First-principles data

Pd3Nb2Te8 in Pbam was studied in DFT (r2SCAN) (remark: doubtful: the gap is so narrow that the bands may be inverted), where its effective mass of electrons equals 0.41 m₀.

Co3SeSn2Te in R3m was studied in DFT (PBEsol), where its enthalpy of formation equals -0.15 eV atom⁻¹.

Within DFT (r2SCAN), Li4Cd2PbGeS8 in Pm (at 0.5 GPa) is found to have a lattice parameter along the a axis of 6.473 angstrom, a length of lattice vector b of 7.922 angstrom, a c of 6.903 angstrom, a crystal density of 3.701 g cm⁻³, an average nearest-neighbor distance ⟨dNN⟩ of 2.366 angstrom and an average Pb-site bond length (4 nearest neighbors) of 2.492 angstrom.

orthorhombic CdCsF2I in Pmmm was studied in DFT (PBE), where its lattice parameter along the a axis equals 4.093 angstrom, its length of lattice vector b equals 4.433 angstrom, its c equals 15.29 angstrom, its crystal density equals 4.911 g cm⁻³, its average nearest-neighbor distance ⟨dNN⟩ equals 2.662 angstrom and its shortest F–neighbor distance in the first coordination shell equals 2.276 angstrom.

Within DFT (PBEsol), orthorhombic MnPd2 in Pnma (under uniaxial strain of +1% in the [001] direction) is found to have an electronic DOS in a window of about ±0.4 eV centered on the Fermi energy of 0.555 states/eV per atom, a largest local spin magnetic moment μ_spin of 3.770 μB, a strain energy of 0.856 meV per atom and an applied uniaxial stress (σ > 0 for tension) of 1.894 GPa. In the lab, unstrained MnPd2 (orthorhombic, Pnma) shows an ordered moment of 4 μB (powder, for Mn, sample with 32 at% Mn, neutron diffraction).

tetragonal HfSe4Zr in P-4m2 was studied in GW (G0W0 from PBEsol), where its theoretical band gap equals 0.67 eV.

orthorhombic Bi2Se4Sn in Cmme was studied in PET-MAD-S 1.6 (machine-learned potential), where its enthalpy of formation equals -0.34 eV atom⁻¹.

Within LDA (VWN), trigonal Al2MgO6Si in P-3m1 is found to have a hole eff. mass (directional harmonic avg.) of 1.260 m₀.

Within DFT (PBE), hexagonal cadmium telluride (ε_biax = -3% in the (0001) plane, all other strains zero) is found to have a hole eff. mass (directional harmonic avg.) of 0.173 m₀, a strain energy of 19.15 meV per atom and a mean in-plane stress (negative in compression) of -2.814 GPa. In the lab, unstrained CdTe (F-43m) shows a hole mass of 0.72 mₑ (of the heavy hole).

beta-nickel monoaluminide (under uniaxial strain of -1% in the [111] direction) was studied in DFT (PBE) (remark: without LO-TO splitting), where its top zone-centre optical mode equals 310 cm⁻¹.

Within PET-MAD-S 1.6 (machine-learned potential), rhombohedral Ge2PbSi in R3m is found to have a second-order elastic constant C44 of 25.74 GPa.

Within DFT (LDA), GaCrO3 in R3c is found to have a magnetization M of 0.60 μB per atom.

Within DFT (PBEsol), tetragonal GeHf4O16SiZr2 in P-4m2 is found to have an effective mass of electrons of 0.53 m₀.

Al3NP2 in I-4m2 was studied in DFT (r2SCAN), where its theoretical lowest direct band-gap energy E_dir equals 1.254 eV.

Within DFT (PBEsol), Pd2Au7Sn3 in P3m1 is found to have an enthalpy of formation of -0.15 eV atom⁻¹.

MgCd4Se5 in I-4m2 (+2% uniaxial strain along [110]) was studied in vdW-DF-cx, where its average volume per atom equals 28.5 Å^3/atom.

Within DFT (PBE), rhombohedral PbSe2Sr in R-3m is found to have an effective mass of electrons of 0.21 m₀.

Within DFT (r2SCAN), orthorhombic Mo2O12TeW in Imm2 (remark: doubtful: it includes the strain energy of another functional's geometry) is found to have an enthalpy of formation of -1.81 eV atom⁻¹.

CdI2-type MgI2 in P-3m1 (+2.4% biaxial strain in the (0001) plane) was studied in r²SCAN+D3(BJ), where its effective mass of electrons equals 0.50 m₀.

Within rVV10, hexagonal BCoN2 in P-6m2 (same cell size and shape as FeBN2) is found to have an average nearest-neighbor distance ⟨dNN⟩ of 1.632 angstrom and an average Co-site bond length (3 nearest neighbors) of 1.632 angstrom.

Within DFT (LDA), tetragonal CdO2Zn in P-4m2 (+4.5% [110]/[001] shear strain) is found to have a strain energy of 3.119 meV per atom and a τ_shear of 1.693 GPa.

monoclinic CdMg5O6 in Cm was studied in DFT (LDA), where its crystal density equals 3.742 g cm⁻³, its average nearest-neighbor distance ⟨dNN⟩ equals 1.965 angstrom, its lattice parameter along the a axis equals 16.96 angstrom, its length of lattice vector b equals 3.243 angstrom, its c equals 5.643 angstrom and its lattice angle β of the conventional cell equals 109.3 °.

Within SCAN, In2GeSiO7 in Cm (+1.5% biaxial strain in the (001) plane) is found to have an effective mass of electrons of 0.31 m₀.

Within GFN1-xTB (tight binding), W2SSe3 in P2/m (+2% biaxial strain in the (001) plane) is found to have a strain energy of 9.258 meV per atom and a mean in-plane stress (negative in compression) of 3.907 GPa.